Computed values

GGA-PBE run on AlB2-type YB₂ (space group P6/mmm) finished: lattice constant a = 3.295 Å, lattice constant c = 3.855 Å; vs measured: a = 3.29, c = 3.835 Å (diffraction)
GGA-PBEsol run on GaCoNa₂O₄ (space group C2/m) finished: lattice constant a = 10.61 Å, lattice constant b = 2.939 Å, lattice constant c = 5.080 Å
GGA-PBEsol run on Al₂GaAs₃(112̄0) surface (space group P3m1), 8.0 Å thick layer finished: mean distance to the nearest neighbour = 2.434 Å, distance between the film's outermost nuclei = 6.529 Å, shortest distance between two atoms = 2.421 Å
GGA-PBEsol run on NiPtTi₂Si₂(010) surface (space group P2₁/m), 7.4 Å thick layer finished: surface energy = 2.67 J/m²
GGA-PBEsol run on PbI₂, nanosheet finished: mean in-plane Young's modulus of the sheet = 13.50 N/m
MACE-MPA-0 (machine-learned potential) run on AuNiPdSn (space group P3m1), (11-20) surface, 4.0 Å film finished: surface energy = 0.81 J/m²
DFT-LDA run on SnGeSe₂ (space group Pmn2₁) finished: volume = 23.3 Å³ per atom
GGA-PBE run on RuFe(110) surface (space group P4/mmm), 9.1 Å thick layer (remark: doubtful: it includes the strain energy of another functional's geometry) finished: surface energy = 3.14 J/m²
optB88-vdW run on Sn2Ge2Se3Te (space group Pm), sheet, 2 layers finished: hole mass (harmonic mean over directions) = 0.177 m_e
GGA-PBEsol run on Te₂MoO₉ (space group P3̄m1) finished: volume = 13.5 Å³ per atom
r2SCAN meta-GGA run on Cu2Sb-type Fe₂As finished: density of states within about 0.4 eV of the Fermi level = 0.577 states/eV per atom, spin polarisation near the Fermi level = -36.73 %, largest spin moment on one atom = 2.945 μB; vs measured: ordered moment = 1.28 μB (Cu2Sb type, for Fe, site M(I))
PBE0@PBE run on ilmenite-type MgGeO₃ (space group R3̄) finished: calculated smallest direct gap = 6.517 eV; vs measured: MgGeO3 (Pbca): optical gap = 5.68 eV (polycrystal, 295 K, diffuse reflectance)
GGA-PBEsol run on cinnabar (HgS) (space group P3₂21) finished: lattice constant a = 4.110 Å, lattice constant c = 9.415 Å, density = 8.413 g/cm³, mean distance to the nearest neighbour = 2.412 Å, shortest distance between two atoms = 2.412 Å; vs measured: a = 4.14, c = 9.49 Å (cinnabar), density = 8.1 g/cm³ (alpha, 298 K)
GGA-PBE run on SnSiO₄ (space group P2₁) finished: lattice constant a = 5.290 Å, lattice constant b = 4.914 Å, lattice constant c = 7.734 Å
GGA-PBEsol run on GaCa(100) surface (space group Cmcm), 3.9 Å thick layer finished: density of states within about 0.2 eV of the Fermi level = 0.505 states/eV per atom
GGA-PBE run on MnP-type NiSi(100) surface (space group Pnma), 5.2 Å thick layer finished: work function = 4.92 eV; vs measured: NiSi (Pnma): work function = 4.82 eV
PBE0@PBE run on Ta₂O₅(010) surface (space group Cmmm), 12.9 Å thick layer finished: calculated band gap = 3.48 eV; vs measured: bulk Ta2O5 (phase not stated): band gap = 3.9 eV
MACE-MPA-0 (machine-learned potential) run on BeGePAs (space group R3m), point defect Be_Ge (q = 0), 28-atom supercell, elemental reference states finished: formation energy = -0.03 eV
r2SCAN+D3(BJ) run on MoWS₂Te₂ (space group Cm) finished: volume = 22.2 Å³ per atom
GGA-PBE run on Al₂CuAgO₄ (space group P6̄m2) finished: lattice constant a = 2.901 Å, lattice constant c = 11.88 Å
HSE06 hybrid DFT run on NaH (space group Fm-3m), (110) surface, 10.2 Å film finished: ionization energy = 4.88 eV
GGA-PBEsol run on Ni3CuAl4 (space group P4/mmm), Li substituting for Ni (site 2 of 3), 1 in 12 finished: density of states within about 0.4 eV of the Fermi level = 0.308 states/eV per atom
PBE+D3(BJ) run on InAlTe3 (space group Cm), sheet, 2 layers finished: work function = 4.99 eV
GGA-PBEsol run on InAg₃ (space group Cmmm), point defect Pt_Ag (site 2 of 2), +0.5% biaxial strain in the (110) plane, 1/24 doping finished: density of states within about 0.4 eV of the Fermi level = 0.300 states/eV per atom